First-principles data

GaBPSb (P3m1, no. 156), uniaxial [0001] strain of -4.5% by DFT-PBEsol => theoretical Eg (direct) 0.483 eV
beta-Li3Sb, uniaxial [110] strain of -1.6% by DFT-PBE => theoretical Eg (direct) 2.285 eV; vs measured: Li3Sb (Fm-3m): smallest direct gap = 3.1 eV (film, optical)
SrI2 (Fm-3m) by DFT-PBE => theoretical Eg (direct) 3.071 eV
antifluorite Na2Se (Fm-3m, no. 225), +3% strain along [001], no Poisson relaxation by DFT-PBEsol => theoretical Eg (direct) 1.910 eV
CdZnO2 (P-4m2) by DFT-HSE06 => theoretical Eg (direct) 1.450 eV
CaO, under an applied pressure of 8 GPa by PBE0@PBE => theoretical Eg (direct) 6.723 eV; vs measured: CaO (NaCl type, Fm-3m) at ambient pressure: smallest direct gap = 6.88 eV (single crystal, 2 K, direct gap at X point)
wurtzite CdS (P63mc, no. 186) by HSE06@PBE => theoretical Eg (direct) 2.112 eV; vs measured: band gap = 2.42 eV (bulk)
2H-LiNbS2 (P63/mmc) by GW (G0W0 from PBE) => theoretical Eg (direct) 2.049 eV
MgCdS2 (P3m1), +3% uniaxial strain along [0001] by PBE0@PBE => theoretical Eg (direct) 3.569 eV
cubic BAs, uniaxial [110] strain of -1.5% by HSE06@PBE => theoretical Eg (direct) 3.852 eV; vs measured: unstrained BAs (F-43m): smallest direct gap = 4.12 eV (298 K, ellipsometry)
rock-salt CaS, under biaxial strain of +1.6% in the (001) plane by HSE06@PBE => theoretical Eg (direct) 4.418 eV; vs measured: unstrained CaS (Fm-3m): smallest direct gap = 5.34 eV
GaAl2P3 (I-4m2, no. 119), uniaxial [001] strain of -0.8% by DFT (LDA) => theoretical Eg (direct) 1.637 eV
MgS (Fm-3m, no. 225), lattice parameters set to MgSe values by HSE06@PBE => theoretical Eg (direct) 3.769 eV
AlBN2 (P-4m2, no. 115), +4.5% [001]/[100] shear strain by DFT-PBE => theoretical Eg (direct) 3.133 eV
MgO, +2.25% [001]/[110] shear strain by DFT-HSE06 => theoretical Eg (direct) 6.341 eV; vs measured: unstrained MgO (Fm-3m): band gap = 7.6 eV
fergusonite LaNbO4 by DFT (LDA) => theoretical Eg (direct) 3.713 eV; vs measured: band gap = 4.35 eV (monoclinic fergusonite, powder, UV-vis diffuse reflectance)
B3 AlP by PBE0 => theoretical Eg (direct) 4.933 eV; vs measured: smallest direct gap = 3.62 eV
In2AlP2As (I-4m2, no. 119), lattice parameters set to In2GaP2As values by DFT (LDA) => theoretical Eg (direct) 0.881 eV
BaCO3 (R3m, no. 160), +4.5% strain along [0001], no Poisson relaxation by PBE+D3(BJ) => theoretical Eg (direct) 4.543 eV
AlN, under an applied pressure of 3 GPa by GW (G0W0 from PBEsol) => theoretical Eg (direct) 5.911 eV; vs measured: AlN (2H, P63mc) at ambient pressure: band gap = 6.05 eV (direct)
alpha-cristobalite SiO2, under an applied pressure of 3 GPa by HSE06@PBE => theoretical Eg (direct) 7.702 eV; vs measured: SiO2 (P42/mnm) at ambient pressure: optical gap = 8.75 eV (single crystal, 290 K, optical absorption threshold)
BGaP2 (P-4m2) by HSE06@PBE => theoretical Eg (direct) 1.442 eV
Al3NP2 (P3m1), on the lattice of Ga3NP2 by DFT-PBE => theoretical Eg (direct) 0.151 eV
NaCl-type CsI by DFT-PBEsol => theoretical Eg (direct) 3.893 eV; vs measured: CsI (B2 (CsCl-type), Pm-3m): band gap = 6.3 eV